First-principles data

* ScTaMn4 (P-6m2), +2.4% biaxial strain in the (0001) plane: DFT (PBE) theoretical energy band gap 0.00 eV
* trigonal Ga1 N2 Y1 (P3m1), 3 GPa: r2SCAN meta-GGA theoretical energy band gap 1.34 eV
* zinc-blende copper monochloride (F4̄3m), +3% axial strain in the [110] direction: GW (G0W0 from PBE) theoretical energy band gap 1.41 eV; vs observed: unstrained CuCl (F-43m): band gap 3.4 eV
* monoclinic Al4 In1 N6 Sc1 (Cm): mBJ theoretical energy band gap 3.75 eV
* cubic C7 Ge1 (P4̄3m), under biaxial strain of +1% in the (001) plane: DFT (PBEsol) theoretical energy band gap 2.01 eV
* zinc-blende CdTe (F-43m), +2.4% uniaxial strain along [110]: PBE0 theoretical energy band gap 1.88 eV; vs observed: unstrained CdTe (sphalerite, F-43m): band gap 1.5 eV (at Γ)
* tetragonal Ag1 Cl6 Cs1 In1 K1 (P4/nmm): DFT-LDA theoretical energy band gap 0.00 eV
* trigonal Co1 Ni1 Ru1 Si6 (P3m1), +2% strain along the [112̄0] axis, no transverse cell relaxation: DFT (PBE) theoretical energy band gap 0.00 eV
* rhombohedral Mg2 O6 Si1 Ti1 (R3), under biaxial strain of +0.8% in the (101̄0) plane: mBJ theoretical energy band gap 4.57 eV
* FeSi-type RuSi (P213): DFT (PBEsol) theoretical energy band gap 0.22 eV; vs observed: band gap 0.31 eV (activated resistivity)
* orthorhombic ordered Sn₀.₂₅Ge₀.₇₅O₂ (Cmmm): HSE06@PBE theoretical energy band gap 2.97 eV
* rhombohedral Co8 Nb2 Ta1 Ti1 (R3m), +3% biaxial (0001) strain at constant perpendicular cell length: r2SCAN meta-GGA theoretical energy band gap 0.00 eV
* tetragonal cadmium oxyorthosilicate (P4/nmm): HSE06@PBE theoretical energy band gap 2.34 eV
* trigonal Mg1 Se3 Zn2 (P3m1): PBE0 theoretical energy band gap 3.17 eV
* dibismuth triselenide, two-dimensional crystal: r2SCAN meta-GGA theoretical energy band gap 1.19 eV
* rhombohedral gallium monotelluride (R3m): r²SCAN+D3(BJ) theoretical energy band gap 0.33 eV; vs observed: GaTe (layered, C2/m): band gap 1.66 eV (300 K)
* MgCo6Ge3Si3 (P-6m2), -2.4% biaxial strain in the (0001) plane: DFT (PBE) theoretical energy band gap 0.00 eV
* trigonal Hf2 S6 Zr1 (P3̄m1), under biaxial strain of -0.75% in the (0001) plane: HSE06@PBE theoretical energy band gap 1.63 eV
* tetragonal ordered Hf₀.₅Ti₀.₅O₂ (P4̄m2): HSE06 hybrid DFT theoretical energy band gap 3.85 eV; vs observed: Hf0.5Ti0.5O2 (orthorhombic, Pbcn): optical gap 3.42 eV (film, annealed, indirect allowed transition, XPS Hf:Ti 0.38:0.62, optical absorption)
* As2 Bi2 S3 Se1 Te2, two-dimensional crystal: DFT (PBE) theoretical energy band gap 0.82 eV
* rhombohedral aluminum(III) oxide (R3m), under biaxial strain of -1% in the (0001) plane: PBE0@PBE theoretical energy band gap 6.59 eV; vs observed: unstrained Al2O3 (phase not stated): band gap 8.8 eV (approximate)
* tetragonal Cu1 O2 Zn1 (P4mm): rev-vdW-DF2 theoretical energy band gap 0.00 eV
* monoclinic Ag1 Au7 O4 (P2/m): mBJ theoretical energy band gap 0.96 eV
* trigonal S1 Se2 Zn3 (P3m1): DFT-LDA theoretical energy band gap 1.30 eV
* orthorhombic S1 Te2 Zn3 (C222): DFT (PBE) theoretical energy band gap 1.04 eV
* trigonal zirconium disulphide (P3̄m1): PBE+D3(BJ) theoretical energy band gap 0.66 eV; vs observed: band gap 1.7 eV (1T)
* zinc-blende aluminium antimonide, +1.6% strain along the [110] axis, no transverse cell relaxation: PBE0 theoretical energy band gap 2.35 eV; vs observed: unstrained AlSb (sphalerite, F-43m): band gap 1.58 eV (300 K, indirect)
* rhombohedral cadmium(II) carbonate (R3̄c), lattice fixed to that of MgCO₃: revPBE theoretical energy band gap 3.68 eV
* cubic ordered Al₀.₂₅In₀.₇₅N (P4̄3m): DFT (PBEsol) theoretical energy band gap 0.48 eV
* trigonal Mo2 Re1 S8 W1 (P3m1): optB88-vdW theoretical energy band gap 0.00 eV
* hexagonal Au1 Cu1 O4 V2 (P6̄m2), 15 GPa: DFT (PBE) theoretical energy band gap 0.00 eV
* PdNiZn2 (P4/mmm): DFT (PBE) theoretical energy band gap 0.00 eV